First-principles data

Compound, Space group, Case, Theory, Result, observed
švenekite (calcium dihydrogen arsenate), -, -, DFT (r2SCAN), net spin moment 0.00 μ_B/atom, -
Zr5ZnSn3, P63/mcm, (11-22) surface, DFT (r2SCAN), surface energy γ 1.61 J/m², -
strontium nitride, R-3c, -, DFT (r2SCAN), net spin moment 0.00 μ_B/atom, -
FeCo4Ni4, I4/mmm, (301) surface, DFT (r2SCAN), surface energy γ 2.25 J/m², -
Mg3PN, Pm-3m, -, DFT (r2SCAN), V/N 14.3 Å³ per atom, -
YNi2Ga, P63/mmc, -, DFT (r2SCAN), E_f -0.55 eV atom⁻¹, -
thortveitite (scandium disilicate), -, -, AFQMC on cohesion (against r2SCAN), AFQMC correction to the cohesive energy -0.01 eV atom⁻¹, -
VTi2O4, C2221, "double counting: following, bands: r2scan, kelvin: 600", "r2SCAN+DMFT at 600 K, paramagnetic", "E_g (DMFT, paramagnetic) 0.0 eV; max. long-lived local moment m_z (DMFT, PM phase) 2.85 μB; highest DMFT-calculated instantaneous local moment along the quantization axis 2.94 μB", -
Nb2Ta3B6, Cmmm, -, the RPA on the volume (on r2SCAN's orbitals), RPA equilibrium volume 10.65 Å³ per atom, -
Bi2Sr5Te2Se6, P-3m1, -, AMSET (on r2SCAN's bands), electron mobility μ_n in the solar cell 141.5 cm² V⁻¹ s⁻¹; hole drift mobility in the PV cell 31.6 cm² V⁻¹ s⁻¹, -
ZrVO4, P2/c, "double counting: following, bands: r2scan, kelvin: 1200", "r2SCAN+DMFT at 1200 K, paramagnetic", "max. long-lived local moment m_z (DMFT, PM phase) 0.98 μB; highest DMFT-calculated instantaneous local moment along the quantization axis 1.52 μB", -
In3AgSb2Te2, P-4m2, -, r2SCAN+rVV10, V/N 34.1 Å³ per atom, -
BiAsO4, I41/a, (112) surface, DFT (r2SCAN), surface energy γ 0.71 J/m², -
rhombohedral Cr2Se3, R-3, -, DFT (r2SCAN), highest magnetic moment on any atom 3.03 μB; saturation magnetization 0.68 T; abs(P(E_F)) 100 %; E(lowest non-FM order) − E(FM) 15 meV per magnetic atom, "ordered moment = 2.6 μB (for Cr, 6.5 K, quoted from the magnetic structure study of Adachi et al.)"
Fe14GaGe, Cmmm, -, DFT (r2SCAN), highest magnetic moment on any atom 2.85 μB; saturation magnetization 2.21 T; abs(P(E_F)) 32 %; E(lowest non-FM order) − E(FM) 49 meV per magnetic atom, -
Ca5Si2N6, C2/c, -, DFT (r2SCAN), D_calc 3.07 g/cc; E_compound − E_competing phases -31 meV/atom; cohesive energy 5.08 eV atom⁻¹, -
Ti3P, P42/n, -, "PBEsol+DMFT at 600 K with a fixed double counting, paramagnetic", "energy gap from paramagnetic DMFT 0.0 eV; DMFT mass enhancement 1.21; γ_DMFT per f.u. 8.4 mJ/(mol K²); highest DMFT-calculated instantaneous local moment along the quantization axis 1.66 μB; max. long-lived local moment m_z (DMFT, PM phase) 0.15 μB", -
Mg3InN, Pm-3m, -, the RPA on formation and cohesion (on r2SCAN's orbitals), RPA atomization energy per atom 2.66 eV atom⁻¹, -
BiSrO3(100) surface, P21/c, -, DFT (r2SCAN), surface energy γ 0.70 J/m², -
InRh2Si(101) surface, Pnma, -, DFT (r2SCAN), WF 4.39 eV, -
chalcopyrite CuInS2, I-42d, -, hybrid DFT (HSE06), calculated minimum direct energy gap 1.22 eV, "band gap = 1.53 eV (chalcopyrite, single crystal, 300 K, spectroscopic ellipsometry)"
aluminum monosulfide, R3m, -, DD-RSH-CAM, "calculated DD-RSH-CAM direct–fundamental gap difference E_g,dir − E_g 1.10 eV", -
Mg2ThSi2, P-3m1, -, derived from the RPA on the volume (on r2SCAN's orbitals), RPA partial density of Th 3.29 g/cc, -
AlK2CsO3, C2/m, -, DFT (r2SCAN), incompressibility 45 GPa, -
niobium indium carbide MAX phase, P63/mmc, -, DFT (r2SCAN), V/N 15.8 Å³ per atom, -
gypsum (CaSO4·2H2O), -, (010)-oriented surface, r2SCAN+rVV10, ionisation energy 7.00 eV, -
NiBi2O6, P42/mnm, -, hybrid DFT (HSE06), V/N 12.4 Å³ per atom, -
Co2FeY2, Immm, -, DFT (r2SCAN), incompressibility 92 GPa, -
SrMg3Si4O12, C2, -, hybrid DFT (HSE06), calculated minimum direct energy gap 6.55 eV; calculated E_g (with SOC) 6.55 eV, -
Sr3Sc2O6, R-3c, -, DFT (r2SCAN), G 64 GPa; Young's modulus 159 GPa, -
AlGaMgTe4, I-4, -, hybrid DFT (HSE06), calculated minimum direct energy gap 2.49 eV, -
SnIn4Co2Hf4, P2/m, -, DFT (r2SCAN), net spin moment 0.00 μ_B/atom, -